## FeBi2ScO6 (R3)
r²SCAN+rVV10 results
remark: not the ground state
maximum atom-resolved spin moment: 3.856 Bohr magnetons

## rock-salt ZrN (Fm-3m)
rVV10 results
bulk modulus B0: 242 GPa
expt.: bulk modulus = 216 GPa (single crystal, from measured single-crystal elastic constants)

## GaTlTe2 (I4/mcm), -4.5% axial strain in the [001] direction
MACE-MPA-0 (machine-learned potential) results
volume per atom: 32 A^3/atom
expt.: unstrained GaTlTe2 (I4/mcm): volume = 30.48 Å³/atom (diffraction)

## SnSi9 (Cm)
PET-OMat-S (machine-learned potential) results
G_VRH: 52.14 GPa
Hill Young's modulus EH: 128.1 GPa
νH: 0.228
empirically predicted hardness HV: 7.874 GPa
vL (polycrystal): 7.210 km s⁻¹
vt (polycrystal): 4.279 km s⁻¹

## InYN2 (R-3m)
RPBE results
direction-averaged hole mass mh (harmonic mean): 0.634 m₀

## Ti3ZrN4 (R-3m), (0001) plane strained biaxially by +1.6%
GFN1-xTB (tight binding) results
volume per atom: 10 A^3/atom

## Sn6S5Se (Amm2)
DFT-LDA results
volume per atom: 23 A^3/atom

## Mn4Cr3SrO12 (Im-3)
PBE+U results
ΔHf: -2.1 eV per atom

## PtNiGeSi (P21/m), -1.5% biaxial strain in the (100) plane
GGA-PBE results
maximum distance from Si to its first-shell neighbors: 2.470 angstrom
strain component in the direction normal to (100): 1.791 %

## KAgO (I4/mmm)
GGA-PBEsol results
G_VRH: 14.07 GPa
Hill Young's modulus EH: 36.88 GPa
elastic stiffness constant C11: 58.92 GPa
elastic stiffness constant C12: 28.17 GPa
elastic stiffness constant C13: 15.52 GPa

## SnSi2Ge3 (P3m1)
MACE-MPA-0 (machine-learned potential) results
volume per atom: 24 A^3/atom

## Ge2Bi2Te5 (Cm), -1% biaxial strain in the (100) plane
PET-OMat-S (machine-learned potential) results
strain energy: 1.484 meV per atom
average in-plane normal stress (+ tensile, − compressive): -0.725 GPa

## In3AsSb2 (I-4m2)
GGA-PBEsol results
volume per atom: 32 A^3/atom

## NaNbCl6, sheet
GGA-PBEsol results
computed direct band gap: 2.338 eV

## cubic SnRbI3
r²SCAN results
G_VRH: 8.14 GPa
Hill Young's modulus EH: 21.11 GPa
elastic stiffness constant C11: 41.88 GPa
elastic stiffness constant C12: 4.96 GPa
elastic stiffness constant C44: 4.36 GPa

## Co3Pt2Cu3 (P4mm), -1% biaxial strain in the (001) plane
GGA-PBEsol results
volume per atom: 12 A^3/atom

## AlPd3Ti2Cl2 (I-4m2)
DFT-LDA results
electronic DOS in a window of about ±0.2 eV centered on the Fermi energy: 0.657 states/eV per atom

## LuSH (P4/nmm)
LDA (VWN) results
remark: doubtful: the gap is so narrow that the bands may be inverted
electron band mass: 0.35 m₀

## SnPb2ZnO5 (P3m1), (0001) plane strained biaxially by -1.6%
rev-vdW-DF2 results
strain component in the direction normal to (0001): 1.786 %

## AlGaInP3 (Cm), -0.5% axial strain in the [010] direction
GLLB-SC results
computed direct band gap: 2.764 eV

## Ti2WHfO8 (Cmmm)
GGA-PBEsol results
remark: doubtful; without LO-TO splitting
highest Γ-point phonon frequency: 704 cm^-1

## BN (P-6m2)
vdW-DF-C09 results
remark: without LO-TO splitting
highest Γ-point phonon frequency: 1400 cm^-1
expt.: BN (hexagonal, AA' stacking, P63/mmc): highest zone-centre phonon = 1367 cm⁻¹ (infrared spectroscopy)

## Ni2PdPt3Fe2 (Pmm2)
SCAN results
total magnetic moment per atom: 1.3 μ_B/atom

## Sr3BPO3 (P6_3/mmc)
SevenNet-0 (machine-learned potential) results
elastic stiffness constant C44: 28.09 GPa
νH: 0.255
vL (polycrystal): 4.851 km s⁻¹
vt (polycrystal): 2.784 km s⁻¹
ΘD (elastic): 341.4 K

## anatase TiO2 (I41/amd), +1% uniaxial strain along [110]
HSE results
computed electronic band gap: 3.6 eV
expt.: unstrained TiO2 (I41/amd): optical gap = 3.2 eV (the edge, not the first allowed direct transition, at room temperature, by optical absorption)

## AlAsO4 (I-4)
TPSS results
volume per atom: 17 A^3/atom
expt.: AlAsO4 (P3121): volume = 13.63 Å³/atom (293 K, diffraction)

## Hf3C2N (C2/m), (010) plane strained biaxially by +2.25%
GGA-PBE results
electronic DOS in a window of about ±0.4 eV centered on the Fermi energy: 0.201 states/eV per atom

## In2PSb (R-3m)
AM05 results
electronic DOS in a window of about ±0.2 eV centered on the Fermi energy: 0.467 states/eV per atom
average band velocity magnitude at EF: 8.122 10⁵ m/s

## CuKH3 (I4/mcm), +2.4% axial strain in the [110] direction
PET-OMat-S+D3(BJ) (machine-learned potential) results
remark: doubtful: the cells may differ in a second way, such as a distortion that only some of them made, so their differences needn't come from the stated change; without LO-TO splitting
highest Γ-point phonon frequency: 1531 cm^-1

## cubic AlP, (001)-plane biaxial strain: +2.25%, cell clamped out of plane
r²SCAN results
lowest zone-center optical phonon frequency (negative if imaginary): 414.1 cm^-1

## RuMo (P-6m2)
GGA-PBE results
electronic DOS in a window of about ±0.2 eV centered on the Fermi energy: 0.934 states/eV per atom
average band velocity magnitude at EF: 4.880 10⁵ m/s

## Ti2TaBa3O9 (P4/mmm), -3% axial strain in the [110] direction
MACE-MPA-0 (machine-learned potential) results
volume per atom: 13 A^3/atom